Simulation summary

We ran SevenNet-l3i5 (machine-learned potential) on Nb2O5 in I4/mmm (at 1.5 GPa) and found that its cell volume per atom is 19.4 Å³ per atom. In the lab, Nb2O5 (C2/c) at ambient pressure shows a volume of 11.91 Å³/atom (diffraction).